DFT results

With DFT-PBEsol, we obtain for orthorhombic GeNbCSn (space group Pmm2) (at 4.5 GPa) a volume of 18.5 Å³/atom. With DFT-PBE, we obtain for Ba2SnTiO6 (space group P4/mmm) (-2% biaxial strain in the (001) plane) a volume of 13.6 Å³/atom. Experiment gives unstrained LaH2 (Fm-3m) a volume of 15.00 Å³/atom (diffraction). Calculations on cubic LaH$_2$ (-0.75% uniaxial strain along [001]) with DFT-PBEsol yield a volume of 14.6 Å³/atom. Calculations on hexagonal AlBNP (space group P-6m2) with PET-OMat-S+D3(BJ) (machine-learned potential) yield a volume of 14.3 Å³/atom. Calculations on orthorhombic GaAl$_2$AsSb$_2$ (space group Imm2) (at 6 GPa) with DFT (r2SCAN) yield a volume of 24.9 Å³/atom. Calculations on monoclinic HfGe$_2$SiO$_8$ (space group C2/m) with DFT-PBEsol yield a volume of 9.8 Å³/atom. When NaVPO5 (P21/c) is measured, the volume is 11.10 Å³/atom (293 K, diffraction). With DFT (r2SCAN), we obtain for NaVPO5 (space group C2/c) (spins alternating (001) planes) a volume of 10.8 Å³/atom. With PBE+D3(BJ), we obtain for In3GaSe3S (space group P3m1) (-1.5% biaxial strain in the (0001) plane) a volume of 26.7 Å³/atom. With DFT-PBE, we obtain for tetragonal Ge$_3$C (space group P-4m2) a volume of 17.6 Å³/atom. With r2SCAN+D4, we obtain for orthorhombic ordered Ga$_{0.125}$Al$_{0.875}$N (space group Pmm2) (+1.5% uniaxial strain along [001]) a volume of 10.5 Å³/atom. In the lab, K3SbS4 (Cmc21) shows a volume of 29.12 Å³/atom (diffraction). With DFT-PBE, we obtain for rhombohedral K$_3$SbS$_4$ (space group R3c) a volume of 30.7 Å³/atom. Calculations on KBiZr2O6 (space group C2/m) with MACE-MPA-0 (machine-learned potential) yield a volume of 18.9 Å³/atom. With DFT-PBE, we obtain for orthorhombic LiSbSe$_2$ (space group Pmmm) a volume of 23.2 Å³/atom. Measurements on IrSi (Pnma) at ambient pressure find a volume of 13.99 Å³/atom (diffraction). Calculations on MnP-type IrSi (space group Pnma) (at 7.5 GPa) with DFT (r2SCAN) yield a volume of 13.7 Å³/atom. With DFT-PBEsol, we obtain for orthorhombic CoGe$_2$ (space group Cmce) (-0.5% uniaxial strain along [010]) a volume of 14.0 Å³/atom. Experiment gives HfSi (Pnma) at ambient pressure a volume of 16.97 Å³/atom (diffraction). Calculations on HfSi (space group P63/mmc) (at 4.5 GPa) with PET-OMat-S (machine-learned potential) yield a volume of 19.4 Å³/atom.